In the lab, Xe (Fm-3m) at ambient pressure shows a band gap of 9.28 eV (experimental value quoted from Haensel et al.). Calculations on Xe (xenon) in No. 194 (under 3 GPa) with r2SCAN+D3(BJ) yield a theoretical band gap of 7.24 eV.
With LDA (VWN), we obtain for the Mg-Pt-Ag compound Mg3Pt2Ag in No. 123 a theoretical band gap of 0.00 eV.
Calculations on Ti3Ir2Ga3 in P-62m with HSEsol yield a theoretical band gap of 0.00 eV.
Experiment gives Li3VO4 (Pmn21) an optical gap of 3.87 eV (single crystal, UV-visible transmission edge). With r2SCANh, we obtain for Li3VO4 (lithium orthovanadate) in No. 121 a theoretical band gap of 5.38 eV.
Calculations on yttrium niobium sulfide (YNbS4) in No. 15 with GW (G0W0@r2SCAN) yield a theoretical band gap of 1.11 eV.
Calculations on calcium bismuth tin oxide (CaBi2SnO6) in No. 146 with PBEsol yield a theoretical band gap of 3.01 eV.
When unstrained CaO (rocksalt, Fm-3m) is measured, the band gap is 6.9 eV. With LDA (VWN), we obtain for rock-salt CaO in Fm-3m (-1% biaxial strain in the (111) plane) a theoretical band gap of 3.46 eV.
Measurements on unstrained YInO3 (P63cm) find a band gap of 3.8 eV (powder, diffuse reflectance edge). Calculations on orthorhombic yttrium indium oxide (+1.5% [001]/[010] shear strain) with HISS yield a theoretical band gap of 5.19 eV.
With TASK, we obtain for Ag2ZnGeSe2Te2 in No. 5 a theoretical band gap of 0.51 eV.
With sX-LDA, we obtain for Al4NP2Bi in No. 25 (in the unit cell of Ga4NP2Bi) a theoretical band gap of 0.00 eV.
With HSE06, we obtain for LiYSSe in No. 160 a theoretical band gap of 2.65 eV.
Calculations on MgGaInSe2Te2 in C2 with vdW-DF yield a theoretical band gap of 0.94 eV.